{"formula": "tetragonal Cu2 Mg1 Sn2 Zr1", "sg": "I-42d, No. 122", "xc": "DFT-PBE", "density [g/cc]": 6.56, "energy above the convex hull of competing phases [meV/atom]": 13, "cohesive energy Ec [eV per atom]": 3.79, "DOS at the Fermi level [per eV per atom]": 0.13}
{"formula": "(001) triclinic Li5 Lu1 Nd4 S8 Se2 surface", "sg": "P1, No. 1", "xc": "DFT-r2SCAN", "γ_surf [J/m2]": 0.29}
{"formula": "GeI2", "sg": "Fd-3m", "xc": "DFT-r2SCAN", "computed bandgap [eV]": 2.48, "measured": "GeI2 (P-3m1): band gap = 2.59 eV (optical measurement)"}
{"formula": "cubic Ag1 Ce1 F6 Rb2", "sg": "Fm-3m, No. 225", "xc": "r2SCAN+U", "remark": "the magnetic order is undecided", "maximum magnetic moment on an individual atom [Bohr magnetons]": 0.93, "magnetic polarization J [T]": 0.06, "energy advantage of parallel spin alignment over the best alternative arrangement [meV per magnetic atom]": 0.0}
{"formula": "Rb2Te", "sg": "P63/mmc", "xc": "DFT-HSE06", "computed direct gap Eg^dir [eV]": 2.18}
{"formula": "HfZrNi4Si4", "sg": "P4/mmm", "xc": "DFT-r2SCAN", "occupied Ni d-state mismatch relative to palladium [eV]": 0.29}
{"formula": "CuBr2", "sg": "Pbca", "xc": "a study of an altermagnet's splitting in HSE06 (with r2SCAN+rVV10's k-mesh correction)", "remark": "from a coarse k-mesh", "average altermagnetic splitting ⟨ΔE⟩ from HSE06 [eV]": 0.042}
{"formula": "tetragonal Cu2 Mo1 Se4", "sg": "P-42c, No. 112", "xc": "r2SCAN+rVV10", "formation energy [eV per atom]": -0.39}
{"formula": "monoclinic Cl7 Nb1 V2", "sg": "C2/m, No. 12", "xc": "r2SCAN+U+rVV10", "net spin moment [μ_B/atom]": 0.00}
{"formula": "monoclinic Ni9 O10", "sg": "C2/m, No. 12", "xc": "r2SCAN+U", "formation energy [eV per atom]": -1.12}
{"formula": "olivine-type LiScSiO4", "xc": "DFT-r2SCAN", "density [g/cc]": 3.20, "energy above the convex hull of competing phases [meV/atom]": -15, "cohesive energy Ec [eV per atom]": 6.30}
{"formula": "tetragonal Br2 O1 Rb4", "sg": "I4/mmm, No. 139", "xc": "DFT-r2SCAN", "formation energy [eV per atom]": -1.60}